Simulation summary

rock-salt rubidium bromide in Fm3̄m, No. 225, at 0.5 GPa
functional: LDA
theoretical bandgap energy: 4.38 eV
experimental value: RbBr (Fm-3m) at ambient pressure: band gap 7.2 eV

trigonal ordered Cd₀.₅Zn₀.₅S₀.₅Se₀.₅ in P3m1, No. 156, -0.75% biaxial strain in the (0001) plane
functional: PBE0
theoretical bandgap energy: 2.48 eV
experimental value: Cd0.5Zn0.5S0.5Se0.5 (wurtzite, P63mc): band gap 2.43 eV (film, 300 K, optical transmission)

CdHg2Zn5S8 in Pm
functional: GLLB-SC
theoretical bandgap energy: 2.18 eV

YAlBN3 in P3m1
functional: r2SCAN+rVV10
theoretical bandgap energy: 1.92 eV

tetragonal Sr₂TiN₂I₂ in I4/mmm, No. 139, at 10 GPa
functional: LDA (VWN)
theoretical bandgap energy: 0.27 eV

trigonal Al₂InN₃ in P3̄m1, No. 164
functional: LDA
theoretical bandgap energy: 2.10 eV

trigonal NbWAl₁₀ in P312, No. 149, +1.5% biaxial strain in the (0001) plane
functional: PBE
theoretical bandgap energy: 0.00 eV

monoclinic Ga₂Al₂GeO₈ in C2/m, No. 12, +0.5% uniaxial strain along [010]
functional: r2SCAN+rVV10
theoretical bandgap energy: 3.62 eV

MoSn2 in P6222, +1.6% biaxial strain in the (0001) plane, other dimensions held
functional: HSE06
remark: doubtful: the step to a band edge, which was taken from another method's bands, may not hold here
theoretical bandgap energy: 0.65 eV

SnSeTe in P-3m1, on the lattice of MoSeTe
functional: LDA
theoretical bandgap energy: 0.00 eV

TiH2Br2 in Cmmm
functional: r2SCAN
theoretical bandgap energy: 0.64 eV

zinc-blende ZnO
functional: PBE+D3(BJ)
theoretical bandgap energy: 0.86 eV
experimental value: band gap 3.27 eV (zinc blende)